DFT results

## Hf2SSe2Te (No. 6), two-dimensional structure, layer number N = 1
LDA results
E_vac − E_VBM: 5.20 eV

## (110)-oriented zinc-blende GaSb surface, t_film = 4.4 Å
r²SCAN results
E_vac − E_VBM: 5.02 eV
measured: ionisation energy = 4.91 eV ((110) face)

## (010)-oriented TeO2 surface (No. 19), t_film = 9.9 Å
PBEsol results
E_vac − E_VBM: 5.61 eV

## BiSb3Se3Te3, neutral antisite Se on the Te sublattice (site 3 of 3) in a sheet, calculated in a cell of 20 atoms
r2SCAN+D4 results
remark: doubtful
E_vac − E_VBM: 5.18 eV

## Bi4Sb2Se6Te3, two-dimensional structure
PBE results
E_vac − E_VBM: 5.71 eV

## (11-20)-oriented SnSi5 surface (No. 156), H-passivated thin film, t = 7.9 Å
HSE06 results
E_vac − E_VBM: 5.10 eV

## (11-20)-oriented Pb2SeTe surface (No. 166), t_film = 4.4 Å
PBE results
E_vac − E_VBM: 4.70 eV

## CaGa2As2 (R-3m), (11-20) surface, 8.1 Å film
PBEsol results
E_vac − E_VBM: 3.75 eV

## (10-10)-oriented wurtzite AlN surface, t_film = 13.5 Å
rVV10 results
E_vac − E_VBM: 5.79 eV
measured: AlN (P63mc): ionisation energy = 9.5 eV (air-exposed epitaxial film, unchanged after sputter and anneal, synchrotron ARUPS)

## IrBr3 (No. 12), two-dimensional structure, 2-layer
LDA results
E_vac − E_VBM: 5.80 eV

## MgZnBr4 (No. 12), two-dimensional structure, 2-layer
PBE+D3(BJ) results
E_vac − E_VBM: 7.10 eV

## (11-20)-oriented InGaBP3 surface (No. 156), t_film = 3.7 Å
PW91 results
E_vac − E_VBM: 5.38 eV

## (010)-oriented SnSiO4 surface (No. 65), t_film = 12.9 Å
PBE results
E_vac − E_VBM: 7.25 eV

## (10-10)-oriented wurtzite CdTe surface, t_film = 11.9 Å
RPBE+D3 results
E_vac − E_VBM: 5.17 eV
measured: CdTe (phase not stated): ionisation energy = 5.78 eV (photothreshold)

## (11-20)-oriented In3P2As surface (No. 156), t_film = 8.4 Å
r²SCAN results
E_vac − E_VBM: 5.35 eV

## (010)-oriented In5GaAs6 surface (No. 8), t_film = 13.0 Å
r²SCAN results
E_vac − E_VBM: 5.07 eV